Q: What does DD-r²SCANH give for tellurium replacing selenium (Te<sub>Se</sub>) in AgAlSe<sub>4</sub>Sn (space group I-4, No. 82) (1 in 20)?
A: The calculated widest band gap in the vicinity of the Fermi level is 2.310 eV and the calculated energy of the lowest unoccupied state relative to the highest occupied state is 2.310 eV.
In the lab, undoped AgAlSe4Sn (tetragonal) shows a band gap of 1.85 eV.

Q: What does HSE06+D3(BJ) give for 1T-PtS<sub>2</sub> (space group P-3m1, No. 164)?
A: The calculated widest band gap in the vicinity of the Fermi level is 1.170 eV and the calculated energy of the lowest unoccupied state relative to the highest occupied state is 1.170 eV.
In the lab, it shows a band gap of 0.7 eV (powder, quoted from Hulliger).